First-principles data

GaAlP2 (R3m) (+0.75% biaxial strain in the (0001) plane) was studied in PET-OMAD-S (machine-learned potential), where its lowest optical phonon frequency at Γ (imaginary shown as negative) equals 87.22 cm-1.
Within LDA, Ca₂Sn₃Al (Cm) is found to have a near-Fermi-level density of states (DOS, window half-width ≈ 0.2 eV) of 0.480 states/eV per atom.
InLuZn (P6̄2m) was studied in GGA-PBEsol, where its lowest optical phonon frequency at Γ (imaginary shown as negative) equals 79.83 cm-1.
Experiment gives Zn (P63/mmc) a volume of 15.21 Å³/atom (diffraction). Zn (C2/m) was studied in HSE, where its cell volume per atom equals 15.3 Å^3/atom.
In experiments on ScVO4 (I41/amd), the optical gap is 3.49 eV (77 K, lowest band of the luminescence excitation spectrum). scheelite-type ScVO₄ (I4₁/a) was studied in HSE, where its calculated band gap equals 4.12 eV.
SrH₂CdO₂Cl₂ (P3m1) was studied in GGA-PBEsol, where its calculated E_g (direct) equals 3.278 eV.
ScGaAl₂N₄ (Cmmm) (under uniaxial strain of +1.5% in the [100] direction, other dimensions fixed) was studied in PET-OMAD-S (machine-learned potential), where its lowest optical phonon frequency at Γ (imaginary shown as negative) equals 175.3 cm-1.
Cd₂Si₂PSbAs₂ (C2) (+1% uniaxial strain parallel to [010]) was studied in r2SCAN0, where its cell volume per atom equals 24.4 Å^3/atom.
InGeTe2 (R-3m) (+3% biaxial strain in the (0001) plane) was studied in HSE, where its calculated band gap equals 0.00 eV.
Li3SO4F (P-43m) was studied in BLYP, where its calculated band gap equals 6.00 eV.
BaCaZnAg (Amm2) was studied in HSE (remark: doubtful: it includes the strain energy of another functional's geometry), where its formation energy from the elements equals -0.20 eV/atom.
CsRbLi₂Te₂ (P4mm) was studied in GGA-PBEsol, where its calculated band gap equals 2.23 eV.
Within MACE-MPA-0 (machine-learned potential), Rb2MnBr4 (I4/mmm) (remark: not the ground state) is found to have a lowest optical phonon frequency at Γ (imaginary shown as negative) of 39.65 cm-1.
PtSeTe (C2/m) (under +1.5% shear between [010] and [001]) was studied in HSE06+D3(BJ), where its near-Fermi-level density of states (DOS, window half-width ≈ 0.2 eV) equals 0.269 states/eV per atom, its E(ε) − E(0) equals 1.062 meV atom⁻¹ and its shear stress component equals 1.059 GPa.
Al4P3As (P-4m2) (+2% biaxial strain in the (001) plane, other dimensions held) was studied in r²SCAN, where its calculated band gap equals 1.81 eV.
B19 TiPd was studied in EAM (force field), where its lowest optical phonon frequency at Γ (imaginary shown as negative) equals 77.62 cm-1.